Computed values

| Formula | Symmetry | System | Functional | Remark | Result | measured |
|---|---|---|---|---|---|---|
| Co2CuSn4 | R-3m | (10-11)-oriented surface, 7.0 Å thick | DFT-PBEsol | - | WF 4.36 eV | - |
| CsAgZrF6 | P312 | neutral F vacancy, 54-atom cell, from the pure elements | r²SCAN+D3(BJ)-ATM | - | defect formation energy 5.47 eV | - |
| Ti2Co3Ge | P6_3/mmc | (10-10)-oriented surface, 8.3 Å thick | DFT-r2SCAN | - | DOS within ~0.2 eV of EF 1.097 states/eV per atom | - |
| Mg2Cd3S5 | R-3m | (11-20)-oriented surface, 3.8 Å thick | HISS | - | E_vac − E_VBM 6.48 eV | - |
| Zn8S7Se | P-4m2 | - | M05-2X | - | calculated widest DOS gap near the Fermi level EF 5.401 eV; calculated highest occupied to lowest unoccupied eigenvalue gap 5.401 eV | - |
| Pb2FeTaO6 | I4/m | (100) surface, 8.4 Å film | DFT-PBEsol | not the ground state | WF 4.87 eV | - |
| In3Ga2AsSb4 | P1 | Mg dopant on an In site (Mg_{In}) (next to 1 As and 3 Sb), substitution level 1/9 | DFT-PBEsol | doubtful | substitutional energy -0.07 eV | - |
| GdCuS2 | P21/c | - | DFT-PBEsol | - | unit cell dimension a 6.294 angstrom; cell length b 6.972 angstrom; c lattice constant 6.673 angstrom; crystal density 6.516 g/cc; average distance from each atom to its closest neighbor 2.395 angstrom; conventional unit cell angle β 97.30 degrees | a = 6.439, b = 7.04, c = 6.739 Å (X-ray diffraction, on the paper's own axes) |